DFT results

r²SCAN run on Ni5InSe [#123] finished: shear modulus = 49.9 GPa, Young's modulus = 136 GPa, Poisson ratio = 0.36, density = 8.92 g/cm³, hydrostatic bulk modulus = 163 GPa, universal anisotropy index = 0.52
r²SCAN run on Pd2AgGa6 [#12] finished: elastic constant (C11) = 134 GPa, elastic constant (C12) = 68.9 GPa, elastic constant (C13) = 86.2 GPa, elastic constant (C22) = 75.5 GPa, elastic constant (C23) = 69.9 GPa, elastic constant (C33) = 179 GPa
r2SCAN shifted to the HSE06 gap run on PuBO3 [P21/m] finished: refractive index at long wavelengths = 1.89, electronic permittivity = 3.56, refractive index at 589 nm = 1.93, birefringence at long wavelengths = 0.108, birefringence at 589 nm = 0.119, Abbe number = 25
r²SCAN run on ThAl2 [#227] finished: volume = 21.6 Å³ per atom [experimental value: ThAl2 (P6/mmm): volume = 23.13 Å³/atom (diffraction)]
r²SCAN run on HfZrAs2Se2 [Imm2] finished: colour CIELAB (L*) = 72, colour CIELAB (a*) = 0.00, colour CIELAB (b*) = 2, colour CIELAB (C*) = 2
r²SCAN run on Pd12In3Sn [#123] finished: volume = 16.0 Å³ per atom
r²SCAN run on Nb5Mo4Al [#123] finished: elastic constant (C11) = 350 GPa, elastic constant (C12) = 137 GPa, elastic constant (C13) = 136 GPa, elastic constant (C33) = 323 GPa, elastic constant (C44) = 59.7 GPa, elastic constant (C66) = 68.1 GPa
r²SCAN run on MgAuGa [P-62m] finished: mean Bader basin volume (Mg) = 6.0 Å³, mean Bader basin volume (Au) = 28.9 Å³, mean Bader basin volume (Ga) = 18.1 Å³
r²SCAN run on Cs2ReF6 [#225] finished: volume = 20.9 Å³ per atom
r²SCAN run on Ba2ScGeO6 [#225] finished: electrons per atom (filled shells, Ge 4p) = 0.9, band centre from the Fermi level (filled shells, Ge 4p) = -3.99 eV, electrons per atom (filled shells, O 2p) = 5.1, band centre from the Fermi level (filled shells, O 2p) = -1.78 eV
r²SCAN run on YTiSb [#139] finished: field gradient Vzz (Y) = -3.15 ×10²¹ V/m², field gradient's asymmetry (Y) = 0.20, field gradient Vzz (Ti) = -2.88 ×10²¹ V/m², field gradient's asymmetry (Ti) = 0.20, quadrupole coupling size (Ti) = 17.2 MHz, highest NQR line (Ti) = 3.67 MHz
r²SCAN run on Ba3Rh3In [#63] (remark: metallic, and in good metals electrons carry most of the heat) finished: bulk over shear modulus = 2.70, longitudinal sound speed = 3.16 km/s, transverse sound speed = 1.57 km/s, mean sound speed = 1.77 km/s, Debye temperature = 174 K, minimum lattice thermal conductivity = 0.39 W/(m K)
r²SCAN run on Sc4Co [#87] finished: log moment slope with log volume = 0.70, hydrostatic bulk modulus = 62.3 GPa
r2SCAN+rVV10 run on TlTmTe2 [R-3m] finished: electron density of states mass = 2.6 m_e, effective density of conduction states at 300 K = 1.1e+20 per cm³, distance to the next conduction band = 0.36 eV, hole mass = 0.22 m_e, hole density of states mass = 0.22 m_e, effective density of valence states at 300 K = 2.6e+18 per cm³
r2SCAN+rVV10 run on KGeI2Cl [#11] finished: mean Bader basin volume (K) = 22.8 Å³, mean Bader basin volume (Ge) = 20.7 Å³, mean Bader basin volume (I) = 51.4 Å³, mean Bader basin volume (Cl) = 35.6 Å³
r²SCAN run on BaSn2O3 [#63] finished: elastic constant (C44) = 18.5 GPa, elastic constant (C55) = 34.1 GPa, elastic constant (C66) = 7.1 GPa
r2SCAN+rVV10 run on Y6GeSb2Se3 [#12] finished: absorption of a small sphere in water (400 to 700 nm) = 13 μm²/μm³, absorption of a small sphere in water (700 to 1350 nm) = 13 μm²/μm³
r2SCAN + spin-orbit coupling run on K3MnBr5 [I4/mcm] finished: magnetic anisotropy constant = -0.051 MJ/m³, magnetic anisotropy energy = -0.091 meV per magnetic atom
r²SCAN run on Pd4Ag7Au [#2] finished: states at Fermi level with spin-orbit coupling = 0.31 per eV per atom
r²SCAN run on Sc8RhGa2 [#12] finished: electrons per atom (filled shells, Sc 3d) = 1.8, band centre from the Fermi level (filled shells, Sc 3d) = -1.40 eV, electrons per atom (filled shells, Rh 4d) = 8.4, band centre from the Fermi level (filled shells, Rh 4d) = -3.07 eV, electrons per atom (filled shells, Ga 4s) = 1.3, band centre from the Fermi level (filled shells, Ga 4s) = -6.63 eV
r2SCAN+U+rVV10 shifted to the HSE06 gap run on LiTiBr4 [P2/m] finished: onset of direct absorption at 1 per μm = 2.95 eV, calculated onset above band gap = 0.15 eV, onset of direct absorption at 10 per μm = 3.80 eV, direct absorption at 589 nm = 0.00 per μm, efficiency of an ideal solar cell 0.5 μm thick by direct absorption = 2.6 %
r2SCAN+rVV10 run on Cs3Tl2Te4 [#15] finished: volume = 47.4 Å³ per atom
r2SCAN shifted to the HSE06 gap run on Ho3Al5O12 [Ia-3d] finished: onset of direct absorption at 10 per μm = 7.53 eV, direct absorption at 589 nm = 0.00 per μm, efficiency of an ideal solar cell 0.5 μm thick by direct absorption = 0.0 %
r2SCAN+rVV10 run on C2H4O2N2 [#14] finished: distance to the next valence band = 0.35 eV
r²SCAN run on ScPtZn4 [#51] finished: states at the Fermi level per eV per atom of its element (Sc 3d) = 0.89, states at the Fermi level per eV per atom of its element (Pt 5d) = 0.18, states at the Fermi level per eV per atom of its element (Zn 3d) = 0.008
r2SCAN+rVV10 shifted to the HSE06 gap run on AgTcH2Cl8 [#2] finished: calculated onset above band gap = 0.02 eV, onset of direct absorption at 10 per μm = 1.10 eV, direct absorption at 589 nm = 10 per μm, efficiency of an ideal solar cell 0.5 μm thick by direct absorption = 31.0 %
r²SCAN run on BaCuO2 [R-3m] finished: formation energy = -1.68 eV per atom
r²SCAN run on Pt2Cu3Ga [Pmm2] finished: interband ε2 (3 eV) = 10, interband ε2 (5 eV) = 6.5
r2SCAN+rVV10 run on CH3KN2O [#61] finished: volume = 10.4 Å³ per atom
r2SCAN+rVV10 run on Rb3Cu2AuCl8 [#164] finished: states at Fermi level with spin-orbit coupling = 0.31 per eV per atom
r²SCAN run on Au4AlGe [#15] finished: interband ε2 (3 eV) = 9.4, interband ε2 (5 eV) = 5.1
r2SCAN shifted to the HSE06 gap run on Ba2TiVS6 [P-3m1] finished: refractive index at 589 nm (across c) = 2.75, refractive index at 589 nm (along c) = 2.74